First-principles data

## Al3Ga3P2As4 (Pm)
PBEsol results
computed largest gap near E_F: 1.155 eV
computed occupied-unoccupied gap: 1.155 eV

## h-BN (P6_3/mmc)
rev-vdW-DF2 results
average volume per atom: 8.9 Å^3/atom
lab value: volume = 9.04 Å³/atom (diffraction)

## NbMnCd2O6 (C2)
HSE06 results
remark: not the ground state
E_form: -1.87 eV atom⁻¹

## AlB2-type CrB2(11-20) surface, 7.4 Å film
PBEsol results
WF: 5.61 eV
lab value: CrB2 (P6/mmm): work function = 3.36 eV

## In9Zr2 (P-3m1), Ta(Zr), 1 in 6
HSE06 results
substitution energy E_sub: 2.05 eV

## Mg8SbAs3N2 (Amm2)
PBEsol results
E_form: -0.59 eV atom⁻¹

## AuCs3Ge4(100) surface (Pmmn), 10.7 Å film
vdW-DF3-opt1 results
electron affinity: 2.52 eV

## Ga3Sr2(100) surface (Fdd2), 13.0 Å film
r2SCAN results
surface formation energy: 0.71 J/m2

## Cs3PoSe (P-6), Sb(Po) (site 2 of 2), 1 in 6
LDA results
remark: doubtful: it includes the strain energy of another functional's geometry
substitution energy E_sub: 2.24 eV

## UPAs (P4/nmm), (100) surface, 3.8 Å film
PBEsol results
electron affinity: 4.98 eV

## full-Heusler Co2MnSi, Re(Co), 1 in 16
PBEsol results
DOS within ~0.4 eV of E_F: 0.418 states/eV per atom
total magnetic moment per cell: 38 Bohr magnetons
maximum local spin moment: 2.991 Bohr magnetons

## CeY3S6 (P21/m), (010) surface, 3.9 Å film
HSE06 results
remark: doubtful: this k-mesh is coarse for a metal
electron affinity: 3.24 eV

## L12 Pt3Ti, Sn(Ti), 25% Sn
HSE06 results
DOS within ~0.4 eV of E_F: 0.242 states/eV per atom

## Ti2Al2BaO8 (P-3)
r2SCAN results
remark: doubtful
directional harmonic mean hole mass ⟨1/m_h*⟩⁻¹: 3.789 m_e

## Sn3Ir2 (C2/c)
PBEsol results
lowest zone-center optical phonon frequency (negative if imaginary): 60.73 cm⁻¹

## Mg5In4Al (P4/mmm), (110) surface, 9.0 Å film
r2SCAN results
average nearest-neighbor distance ⟨d_NN⟩: 3.029 angstrom
z_max − z_min of the slab's atomic positions: 7.303 angstrom
shortest interatomic distance: 2.815 angstrom